Calculated properties

r²SCAN gives Zr2Al5Si (1 0 0) (space group P-4m2) a surface formation energy of 1.77 J m-2. r²SCAN gives Ga6N5 (space group P3m1) a difference in reflectivity between polarization directions at a wavelength of 555 nm of 21 points. r²SCAN gives GaTaO4 (space group Cmmm) (no spin) a volume of 10.9 Å³/atom. r²SCAN predicts that Al8Si15As9 (space group P-4m2) has a volume of 21.5 Å³/atom. r²SCAN predicts that the (100) surface of Be2PdO3 (space group P42/mmc) (remark: may be polar) has a surface formation energy of 1.43 J m-2. HSE06 gives TiFeRhAl (space group P42/mmc) a calculated energy band gap of 0.34 eV. r²SCAN predicts that P2O5 (0 1 3) (space group Pnma) has a surface formation energy of 0.48 J m-2. Boltzmann equation in PET-MAD, on a structure that the potential relaxed and DFT didn't predicts that TiSn7O16 (space group Cmmm) (temperature: 300) has a directionally averaged lattice contribution to the thermal conductivity at 300 K (MLFF + BTE) of 24.25 W m⁻¹ K⁻¹, a maximum directional lattice thermal conductivity κ_lat at T = 300 K (BTE with MLIP force constants) of 28.07 W m⁻¹ K⁻¹, a lattice thermal conductivity along the least conductive direction at 300 K (BTE, machine-learned potential) of 21.07 W m⁻¹ K⁻¹, a κL,max/κL,min at 300 K (MLIP, BTE) of 1.33, a κL,avg (300 K, isotopically pure, BTE, MLIP) of 25.14 W m⁻¹ K⁻¹ and a MLIP-predicted mean relative line width of the phonon modes at 300 K from the Peierls-Boltzmann equation of 1.00 %. r²SCANh predicts that Zn3TeS2 (space group Cc) has a calculated energy band gap of 2.65 eV. r²SCAN predicts that Ca2Lu3N4 (space group P-3m1) has a crystallographic density Dx of 7.42 g/cc, a decomposition energy (negative if stable) of 22 meV atom⁻¹, an energy of cohesion of 5.66 eV/atom and a total density of states (TDOS) at EF of 0.07 per eV per atom. r²SCAN predicts that RbAgCuTaTe4 (space group Ama2) has a volume of 34.1 Å³/atom. r²SCAN+U gives CuPdPt2O7 (space group Cmmm) a formation energy from the elements of -0.62 eV/atom. Experimentally, Hf0.2Ti0.8N (alloy, Fm-3m) has a Young's modulus of 447 GPa (film, Berkovich nanoindentation). r²SCAN gives ordered Hf0.2Ti0.8N (space group I4/m) a shear modulus of 180 GPa and a Young's modulus (Y) of 447 GPa. Boltzmann equation in PET-MAD, on a structure that the potential relaxed and DFT didn't predicts that La3Cu4ScO8 (space group P63/mmc) (temperature: 300) has a coherence (tunnelling) conductivity normalised to total κL at 300 K (BTE, MLIP force constants) of 8.64 %, a four-phonon scattering rate normalized to the total rate for heat-carrying phonons at 300 K (BTE with MLP force constants) of 10.9 %, a phonon MFP at 50% of cumulative κL at 300 K from the Boltzmann transport equation with an MLIP of 20.3 nm, a lattice thermal conductivity κa at 300 K (Boltzmann transport, ML potential) of 3.03 W m⁻¹ K⁻¹, a bb component of the lattice thermal conductivity tensor at 300 K (BTE with MLIP force constants) of 3.03 W m⁻¹ K⁻¹ and a lattice contribution to the c-axis thermal conductivity at 300 K from Boltzmann transport theory with a machine learning potential (MLP) of 3.58 W m⁻¹ K⁻¹. HSE06 predicts that CsFeF6 (space group R-3) (remark: the magnetic order is undecided) has a total magnetic moment per atom of 0.00 μB per atom. r²SCAN gives Sm2LuSi6N11 (space group P4bm) a formation energy from the elements of -1.52 eV/atom. r²SCAN gives TiMoRe2 (space group I4/mmm) a volume of 15.1 Å³/atom. r²SCAN, static, by perturbation theory predicts that RbGeSbO5 (space group Pna21) has a static SHG coefficient d for parallel polarizations in the optimal direction of 0.24 pm/V and a powder d_eff in the static limit of 0.14 pm/V. r²SCAN+U gives Ag7Co7Au6Rh6O26 (space group R-3) a formation energy from the elements of -0.85 eV/atom. r²SCAN gives GaAl(BO3)2 (space group R-3) a high-frequency dielectric constant ε∞ (r2SCAN) of 3.25. In experiments on AgScO2 (R-3m), the optical gap is 3.8 eV (powder, diffuse reflectance). r²SCANh predicts that delafossite AgScO2 (space group R-3m) has a calculated energy band gap of 3.32 eV. r²SCAN+U gives PbNi2F6 (space group P-31m) a crystallographic density Dx of 5.72 g/cc and a decomposition energy (negative if stable) of 16 meV atom⁻¹. r²SCAN+U gives WMo2O6 (space group P321) a calculated Kane energy at the minimum direct band gap of 0.00 eV, a calculated absorption onset offset E_onset − Eg of 0.13 eV, a birefringence at a wavelength of 589 nm of 0.411 and a RI at 589 nm of 3.25. HSE06 gives PbTi2O5 (space group Pbam) a calculated smallest direct gap of 3.26 eV. r²SCAN+rVV10 predicts that the (112) surface of Nd2Bi (space group I4/mmm) has an E_vac − EF of 3.34 eV. r²SCAN gives Na2Hf2Sb2O (space group I4/mmm) a volume of 22.5 Å³/atom. r²SCAN+rVV10 predicts that TeS2O8 (space group C2/c) has an incompressibility of 21 GPa. r²SCAN predicts that Nb13Ge3 (3 3 1) (space group Fm-3) has a surface formation energy of 2.35 J m-2. r²SCAN+rVV10 gives TlGeTe2 (space group P21/c) a crystallographic density Dx of 6.24 g/cc, a decomposition energy (negative if stable) of 25 meV atom⁻¹ and an energy of cohesion of 3.03 eV/atom. r²SCAN gives Cr4SiB4 (space group Immm) a total magnetic moment per atom of 0.00 μB per atom. r²SCANh predicts that Cu2SiSe3 (space group Cc) has a calculated energy band gap of 1.38 eV. r²SCAN+rVV10 predicts that BeSeO4 (space group C2221) has a crystallographic density Dx of 3.53 g/cc, a decomposition energy (negative if stable) of 6 meV atom⁻¹ and an energy of cohesion of 4.46 eV/atom.